Computed values

formula  space group  case  expt.  functional  remark  result
ordered Sn₀.₃₇₅Ge₀.₃₇₅Si₀.₂₅  P3m1  -  -  HSE  without LO-TO splitting  highest phonon wavenumber at q = 0 (without LO–TO splitting) 446 cm^-1
In2GaAlSb4  P-4m2  -  -  GGA-PBEsol  doubtful: the gap is so narrow that the bands may be crossed or inverted  theoretical lowest direct bandgap 0.056 eV
RhVMo₂  P4/mmm  using the Ta₂VRh cell parameters  -  r²SCAN  -  average nearest-neighbor distance 2.699 Å; average distance from the Mo site to its 14 nearest neighbors 2.911 Å
AgBa₄LiC₂O₁₀  I4̄2m  -  -  GGA-PBEsol  without LO-TO splitting  highest phonon wavenumber at q = 0 (without LO–TO splitting) 1415 cm^-1
AgPtBa₆  Amm2  -  -  DFT-LDA  doubtful: it relaxed to a cell whose proportions differ from the given one's by over 8%  ΔEf -0.28 eV per atom
Ga₂AlLa₃Mg₃Si₃  C2  -  -  PET-OMat-S (machine-learned potential)  -  ΔEf -0.39 eV per atom
ordered Rb₀.₂Cs₀.₂K₀.₆F  Cm  -  -  r²SCAN  -  static dielectric constant ε0 6.6
ordered BaCa₂PSb₀.₅As₀.₅  I4mm  -  -  DFT-LDA  -  ΔEf -1.05 eV per atom
InAuPd  Imma  -  -  r²SCAN  -  K0 106 GPa
CdAl₂Pd₉  P3̄m1  -  -  MS-B86bl  -  cell volume per atom 14.9 Å³ per atom
zinc germanium dinitride (ZnGeN₂)  R3̄m  using the ZnSiN₂ cell parameters  unstrained ZnGeN2 (Pna21): band gap = 3.2 eV  HSE  -  theoretical VBM–CBM gap 2.86 eV
ilmenite-type zinc tin trioxide  -  +3.6% uniaxial strain parallel to [0001]  unstrained ZnSnO3 (R-3): optical gap = 3.7 eV (at an unstated temperature, by optical absorption)  HISS  -  theoretical lowest direct bandgap 4.624 eV; strain-induced change in total energy 8.862 meV per atom; uniaxial tensile stress (negative in compression) 6.984 GPa
Be2SSe  I-42d  at 10 GPa  -  r²SCAN  -  lowest optical-branch frequency at the BZ center (negative for an imaginary mode) 165.8 cm^-1; direction-averaged lattice contribution to the thermal conductivity at 300 K 80.78 W/m-K; lattice thermal conductivity perpendicular to the c axis at 300 K 80.47 W/m-K; c-axis component of the lattice thermal conductivity tensor at 300 K 81.38 W/m-K; orientation-averaged phonon thermal conductivity at 300 K for isotopically pure material 108.8 W/m-K
CuNiMg  Imma  -  -  GGA-PBEsol  -  lowest optical-branch frequency at the BZ center (negative for an imaginary mode) 103.7 cm^-1; electron-phonon coupling constant λ 0.176; electron mean free path at 300 K 13.61 nm
Al₂Ga₂N₃P  P3m1  +2.4% uniaxial strain parallel to [11̄00]  -  HISS  -  theoretical VBM–CBM gap 0.00 eV
SnB2O3Cl2  P31m  -  -  r²SCAN+rVV10  doubtful  hole effective mass (harmonic mean over directions) 1.198 m_0